First-principles data

When unstrained Si (Fd-3m) is measured, the volume is 20.02 Å³/atom (300 K, diffraction).
Task: estimate the EDIP (force field) result for open-framework Si (Si24) in Cmcm (+0.5% biaxial strain in the (010) plane).
Answer: V/N 22.5 Å3/atom

Task: estimate the DFT-PBEsol result for Sr<sub>3</sub>In<sub>2</sub>SnGe in Imm2, no. 44 (remark: without LO-TO splitting).
Answer: maximum zone-center phonon frequency (no LO-TO splitting) 194 cm-1

Task: estimate the MN15-L result for Hf<sub>3</sub>ZrSe<sub>5</sub>Te<sub>3</sub> in P3m1, no. 156 (on the lattice of Hf3TiSe5Te3).
Answer: theoretical band gap E<sub>g</sub> 0.00 eV

Task: estimate the vdW-DF-C09 result for Pb<sub>3</sub>Ge<sub>5</sub> in R3m, no. 160.
Answer: D(E) averaged from about 0.2 eV below to about 0.2 eV above E<sub>F</sub> 0.371 states/eV per atom

Q: What does DFT-HSE06 give for K<sub>2</sub>CdGeTe<sub>4</sub> in I-4, no. 82?
A: The CBM effective mass is 1.94 m_e.

Task: estimate the DFT-r2SCAN result for PdCuSb<sub>2</sub> in P-3m1, no. 164.
Answer: (ρλ)_c 13.17 10⁻¹⁶ Ω m²

Q: What does DFT-HSE06 give for CsAgF2 in R-3m?
A: The theoretical band gap E<sub>g</sub> is 4.42 eV.

Q: What does PET-OMAD-S (machine-learned potential) give for In<sub>2</sub>Al<sub>2</sub>As<sub>3</sub>Sb in Amm2, no. 38?
A: The V/N is 26.9 Å3/atom.

Task: estimate the DFT-PBEsol result for CoPt<sub>3</sub>Al<sub>4</sub> in R3, no. 146 (remark: without LO-TO splitting).
Answer: maximum zone-center phonon frequency (no LO-TO splitting) 372 cm-1

Q: What does EV93 give for PrNiSi in P4/nmm, no. 129?
A: The net spin moment is 0.86 Bohr magnetons per atom.

Q: What does MACE-MPA-0 (machine-learned potential) give for YZr<sub>3</sub>Al<sub>8</sub> in R3m, no. 160?
A: The bulk modulus K is 121 GPa.

Task: estimate the DFT-r2SCAN result for CaHgO<sub>2</sub> in P6<sub>3</sub>/mmc, no. 194.
Answer: CBM effective mass 0.58 m_e